Fe(NO3)3·5H2O (P-1): theory against experiment

Volume. Calculations give 8.95 Å³/atom with r2SCAN+U+rVV10. In the lab it is 9.26 Å³/atom (100 K, diffraction).